Calculated properties

HSE06 gives Cd2Sn2Sr in P2_1/m, no. 11 a density of states within about 0.2 eV of the Fermi level of 0.165 states/eV per atom.

Measurements on unstrained CuLaS3Sr (alloy, Pnma) find a band gap of 1.86 eV (diffuse reflectance). r2SCAN gives CuLaS3Sr in Cmcm, no. 63 (under uniaxial strain of +1.6% in the [010] direction, other dimensions fixed) a calculated band gap of 1.70 eV.

rev-vdW-DF2 gives C4H3OsO4P in Cc, no. 9 a calculated smallest direct gap of 3.105 eV.

TM predicts that TiMoCo3Pt3 in P-4m2 (on the lattice of TiMoCo3Al3) has a density of states within about 0.2 eV of the Fermi level of 0.800 states/eV per atom, a spin polarisation near the Fermi level of -36.64 % and a largest spin moment on one atom of 1.437 μB.

PBEsol predicts that CaAgGe in P63/mmc has a bulk modulus of 61 GPa.

PBEsol predicts that CdAlPTe in R3m has a bulk modulus of 59 GPa.

PBEsol predicts that GePt2Pu2 in P4/mbm, no. 127 (remark: not the ground state) has a bulk modulus of 121 GPa.

WC gives Ca3MgZn3 in Imm2, no. 44 a volume of 24.5 Å³/atom.

optB88-vdW predicts that Al5Co in P-62m, no. 189 has a volume of 14.7 Å³/atom.

r2SCAN gives AuS3SnY in Cmcm, no. 63 (-0.75% equibiaxial strain in (001)) (remark: doubtful) an electron effective mass of 0.37 m_e.

PBEsol predicts that CoPS (cobalt phosphosulfide) in Pmn2_1, no. 31 has a formation energy of -0.71 eV/atom.

As measured, C4H6I2N2Zn (Cmcm) at ambient pressure has a volume of 17.37 Å³/atom (220 K, diffraction). r²SCAN+D3(BJ) gives C4H6I2N2Zn in Cmcm, no. 63 (at 1 gigapascals) a volume of 15.5 Å³/atom.

PET-OMat-S+D3(BJ) (machine-learned potential) predicts that S2Se4Sn2Zr in Cm, no. 8 (at 2 gigapascals) has a volume of 23.1 Å³/atom.

r2SCAN predicts that Cd5Hg3S8 in P3m1 (+0.8% biaxial strain in the (11-20) plane) has a lattice constant a of 4.197 Å, a lattice constant c of 27.42 Å, a density of 5.689 g/cm³, a mean distance to the nearest neighbour of 2.559 Å, a shortest distance from Hg to its first shell of neighbours of 2.569 Å and a longest distance from Hg to its first shell of neighbours of 2.582 Å.

r2SCAN gives MnFeZrGe2 in I-4m2 (+2% biaxial strain in the (110) plane) a calculated band gap of 0.00 eV.

r2SCAN gives Al6Cu3PtRu2 in P4/mmm, no. 123 a density of 7.786 g/cm³, a mean distance to the nearest neighbour of 2.573 Å, a lattice constant a of 3.040 Å, a lattice constant c of 17.30 Å and a mean distance from the Cu site to its 8 nearest neighbours of 2.598 Å.

LAK gives GeNi3PdSi3 in R3, no. 146 a density of states within about 0.2 eV of the Fermi level of 0.341 states/eV per atom.

PBEsol predicts that Hg3S4Se2Zn3 in P3m1, no. 156 (uniaxial strain ε = +0.75% along [11-20]) has an energy relative to the unstrained cell of 0.152 meV/atom and a uniaxial stress, positive in tension of 0.390 GPa.

vdW-DF gives SrMoO4 (strontium molybdate) in I4/mcm, no. 140 a calculated smallest direct gap of 2.816 eV.

r2SCAN gives ZnHgSSe in P3m1 (-1.5% biaxial strain in the (10-10) plane) a lowest optical phonon at the zone centre (negative if imaginary) of 32.05 cm⁻¹.

r2SCAN predicts that As3Ga5N5Sb3 in Pm, no. 6 has a density of states within about 0.4 eV of the Fermi level of 0.180 states/eV per atom.

HSE06 predicts that Bi2Ge2Te5 in Cm, no. 8 ((100) biaxial strain, ε_∥ = +1.6%, ε_⊥ = 0) has a calculated band gap of 0.43 eV.

PET-OMat-S (machine-learned potential) gives CrCu2GeSe4 in I-42m, no. 121 a shear modulus (Hill average) of 16.08 GPa, a Young's modulus (Hill average) of 44.15 GPa, an elastic constant C11 of 72.45 GPa, an elastic constant C12 of 58.43 GPa, an elastic constant C13 of 48.94 GPa and an elastic constant C33 of 67.76 GPa.

rVV10 gives n-butane (C4H10) (at 4 gigapascals) an electron effective mass of 1.87 m_e.

PBEsol gives K2UO4 (potassium uranate) in I4/mmm, no. 139 a lowest optical phonon at the zone centre (negative if imaginary) of 91.99 cm⁻¹, a mean electronic relative permittivity of 3.847, a long-wavelength refractive index (mean over directions) of 1.961 and a birefringence (extraordinary less ordinary index) of -0.277.

HSE06 gives FeSi2Ti2 in C2/m, no. 12 a density of states within about 0.2 eV of the Fermi level of 0.259 states/eV per atom.

optPBE-vdW gives S3Ta2Te3W in Cm, no. 8 a volume of 23.9 Å³/atom.

SCAN+rVV10 predicts that CaIn2O4 (calcium indate) in R-3m, no. 166 (remark: doubtful: it includes the strain energy of another functional's geometry) has a formation energy of -2.21 eV/atom.

HSE06+D3(BJ) predicts that C4H10F4GeS2 in P21/c (at 6 GPa) has a calculated band gap of 6.05 eV.

r2SCAN gives Zr3TiPd12 in P-3m1 a formation energy of -0.80 eV/atom.

AM05 predicts that ordered Hf0.5Ti0.5Ag5 in I4/mmm, no. 139 (under uniaxial strain of +1% in the [001] direction, other dimensions fixed) has a calculated band gap of 0.00 eV.

r2SCAN gives Mg2Pt2Si3 in C2/m, no. 12 a density of 7.811 g/cm³, a mean distance to the nearest neighbour of 2.517 Å, a lattice constant a of 9.363 Å, a lattice constant b of 4.005 Å, a lattice constant c of 6.518 Å and a β of the conventional cell of 114.5 °.